DFT results

## Mg4S5Sr in R-3m, #166
DD-r2SCANH with spin-orbit coupling results
difference between the lowest direct and fundamental band gaps (E_dir − Eg) in DD-r2SCANH: 0.68 eV

## Pb3Sr in I4/mmm, #139
LDA results
volume: 29.3 A^3/atom
experiment: Pb3Sr (P4/mmm): volume 30.84 Å³/atom (diffraction)

## Li3GdF6 in P21/m
r2SCAN+rVV10 results
formation energy from the elements: -3.63 eV atom⁻¹

## GaK2NaP2 in Ibam, #72
r2SCAN+rVV10 results
B0: 29 GPa

## CdPbPo2 in R-3m
r2SCAN+rVV10 results
elastic shear modulus: 19 GPa
elastic modulus (E): 51 GPa

## Cs2HgPt in Fm-3m, #225
HSE06 results
calculated minimum direct band gap: 1.01 eV

## FeLi2O6Te in Pc, #7
r2SCAN results
max. atomic moment: 3.08 μ_B
magnetic polarization J: 0.00 T
E(lowest non-FM order) − E(FM): -19.2 meV per magnetic atom

## Cl6Li3Mo in P31m, #157
r2SCAN+U+rVV10 results
remark: the magnetic order is undecided
net magnetization: 0.30 μB per atom

## Al2CoCu in Fm-3m, #225
r2SCAN results
ρ: 6.02 g/cm^3
cohesive energy per atom: 4.29 eV atom⁻¹
electronic density of states at the Fermi level N(EF): 0.38 per eV per atom

## RbMnFeF6 in Pmmm
r2SCAN+rVV10 results
ρ: 3.89 g/cm^3
ΔE vs. competing phases: 18 meV atom⁻¹
cohesive energy per atom: 4.47 eV atom⁻¹

## Au3CsS2 in R-3m, #166
r2SCAN results
volume: 36.6 A^3/atom
experiment: Au3CsS2 (P-3m1): volume 28.11 Å³/atom (diffraction)

## F5IPb3 in Pmn21, #31
PBE results
volume: 20.7 A^3/atom

## BIn2Pd6 in P-3m1, #164
r2SCAN results
ρ: 10.70 g/cm^3
ΔE vs. competing phases: 29 meV atom⁻¹
cohesive energy per atom: 4.45 eV atom⁻¹
electronic density of states at the Fermi level N(EF): 0.28 per eV per atom

## MnPt7 in Fm-3m, #225
r2SCAN results
volume: 15.2 A^3/atom

## LiN2Nb in P2/c, #13
HSE06 results
calculated VBM–CBM gap: 1.95 eV

## Li2MgPd3In2 in Pm
r2SCAN+rVV10 results
formation energy from the elements: -0.56 eV atom⁻¹

## AgMnO6Y2 in P21/c, #14
PBE results
max. atomic moment: 2.27 μ_B
magnetic polarization J: 0.19 T
E(lowest non-FM order) − E(FM): 27 meV per magnetic atom

## Al9Mg3Zr4 in R3m, #160, non-spin-polarized
r2SCAN results
ρ: 3.93 g/cm^3
cohesive energy per atom: 4.19 eV atom⁻¹
electronic density of states at the Fermi level N(EF): 0.24 per eV per atom

## CrKO6Ti2 in C2/m, #12
r2SCAN+U results
volume: 12.5 A^3/atom

## AuCaSi in I-4m2, #119
the learned potential PET-MAD, at its own relaxed structure and not DFT's results
volume per atom (ML potential): 22.41 A^3/atom
energy of formation ΔEf from a machine-learned interatomic potential: -0.664 eV atom⁻¹
machine-learning force field (MLFF) energy above rival phases: 48 meV atom⁻¹

## TlMnO(OH)3 in C2
r2SCAN+rVV10 results
volume: 10.2 A^3/atom

## UPS in Imma
r2SCAN results
volume: 20.3 A^3/atom
experiment: UPS (P4/nmm): volume 19.34 Å³/atom (diffraction)

## NiPaSi in I41md, #109
r2SCAN results
B0: 156 GPa

## LiMnN2 in I-42d
r2SCAN results
volume: 10.7 A^3/atom